Computed values

[PBEsol+D3(BJ)] ZnInAlO4 in Imma, -4.5% uniaxial strain along [010], other dimensions held: calculated minimum direct energy gap = 2.501 eV
[DFT (PBE)] LaFe2TiO6 in P3m1: magnetic moment per atom = 0.90 μ_B/atom
[PW91] YScInN3 in P3m1, -1.5% biaxial strain in the (0001) plane: calculated bandgap = 1.05 eV
[DFT-LDA] Pd₃Ru₂Si₁₀ in I4/mmm: electronic density of states near the Fermi level (within about 0.4 eV) = 0.318 states/eV per atom
[DFT (PBEsol)] TaNb2C3 in C2/m, C2/m order with 44% unlike pairs: mean atomic volume = 11.0 A^3/atom
[DFT-LDA] CaLi5 in P6/mmm: lowest ω_opt(Γ) (< 0 if imaginary) = 16.17 cm⁻¹
[r2SCAN meta-GGA] GaTi₆Sb in P6̄m2: electronic density of states near the Fermi level (within about 0.2 eV) = 0.938 states/eV per atom
[DFT (PBEsol)] AgNO₂ in Imm2 (remark: doubtful): unit-cell parameter a = 3.328 Å, b = 6.415 Å, average nearest-neighbor distance at the 7-coordinate Ag site = 2.557 Å [measured: a = 3.528, b = 6.172, c = 5.181 Å (diffraction, on the paper's own axes)]
[DFT (PBE)] TiYO₃ in Pm3̄m: ΔE_f = -2.96 eV atom⁻¹
[DFT-LDA] ordered InP₀.₂₅As₀.₅Sb₀.₂₅ in Pmm2: mean atomic volume = 28.3 A^3/atom
[DFT (PBEsol)] In2SiGeO7 in Cm, +1.6% uniaxial strain along [001]: mean atomic volume = 12.5 A^3/atom
[DFT (PBE)] GaPNSb in P3m1: electronic density of states near the Fermi level (within about 0.2 eV) = 0.267 states/eV per atom, ⟨v_F⟩ = 11.52 10⁵ m/s
[r2SCAN meta-GGA] Al₂YN₃ in P3m1: mean atomic volume = 12.8 A^3/atom
[DFT (PBEsol)] GeC, 2D sheet, uniaxially strained by -0.8% along a shortest lattice vector: CBM depth below vacuum = 2.81 eV
[DFT (PBEsol)] Ni₃Pd₃CoMn in P4̄m2, +2% uniaxial deformation along [001], cell otherwise fixed: magnetic moment per atom = 1.08 μ_B/atom
[DFT-LDA] CoMnMoSc in P4mm (remark: doubtful: it includes the strain energy of another functional's geometry): ΔE_f = -0.04 eV atom⁻¹
[DFT (PBE)] VNiSi in F-43m, +3% biaxial strain in the (111) plane: magnetic moment per atom = 0.31 μ_B/atom
[DFT-LDA] h-BN in P6₃/mmc, under biaxial strain of +2.4% in the (0001) plane: mean atomic volume = 9.2 A^3/atom [measured: unstrained BN (P63/mmc): volume 9.04 Å³/atom (diffraction)]
[SevenNet-l3i5 (machine-learned potential)] MnMo2CoGe2 in P3m1: lowest ω_opt(Γ) (< 0 if imaginary) = 85.19 cm⁻¹
[vdW-DF-cx] Mg2SnGeO6 in R3 (remark: doubtful: it includes the strain energy of another functional's geometry): ΔE_f = -2.30 eV atom⁻¹
[DFT (PBE)] ordered Ga₀.₅Al₀.₅N in I4₁/amd: mean atomic volume = 9.1 A^3/atom
[DFT-LDA] MgGeO₂ in P4mm: CBM effective mass = 0.58 mₑ
[PBE+D3(BJ)] ordered TaS₀.₅Se₁.₅ in R3m, under biaxial strain of +1.5% in the (0001) plane: unit-cell parameter a = 6.894 Å, cell length c = 18.49 Å, density = 8.260 g/cc, avg. NN distance r_NN = 2.540 Å, d_min(S–first shell) = 2.463 Å, longest S–neighbour distance in the first coordination sphere = 2.467 Å
[r2SCAN+D3(BJ)-ATM] Mg2CdZn2O5 in Imm2 (remark: doubtful): direction-averaged hole mass m_h (harmonic mean) = 0.973 mₑ
[DFT (PBE)] SnHfSr₂O₆ in Fm3̄m, under an applied pressure of 6 GPa: unit-cell parameter a = 8.153 Å, density = 6.966 g/cc, avg. NN distance r_NN = 2.204 Å, d_min(Sn–first shell) = 2.033 Å, longest Sn–neighbour distance in the first coordination sphere = 2.033 Å, relative volume variation = -3.569 %
[DFT (PBE)] HfPtSi in F-43m: calculated bandgap = 1.23 eV
[DFT-LDA] ZrTiO4 in Pmmn: calculated minimum direct energy gap = 2.200 eV [measured: ZrTiO4 (alloy, Pbcn): band gap 3.65 eV (diffuse reflectance at room temperature)]
[MACE-MPA-0 (machine-learned potential)] MnBaO₃ in P6₃mc, under biaxial strain of +0.75% in the (0001) plane: mean atomic volume = 14.8 A^3/atom [measured: unstrained MnBaO3 (P63/mmc): volume 13.54 Å³/atom (diffraction)]
[DFT (PBE)] AgRu in P6̄m2: electronic density of states near the Fermi level (within about 0.2 eV) = 1.196 states/eV per atom, spin polarisation of the electronic states near the Fermi level = 6.97 %, max. atomic spin moment m_s = 0.901 μ_B
[PET-OMAD-S (machine-learned potential)] GaSc₅N₆ in C2/m: mean atomic volume = 10.9 A^3/atom
[SevenNet-l3i5+D3(BJ) (machine-learned potential)] KLaZr2O6 in Amm2: ΔE_f = -3.22 eV atom⁻¹
[HSE06 hybrid DFT] ordered Sn₀.₁Si₀.₉ in I4̄m2: calculated bandgap = 0.83 eV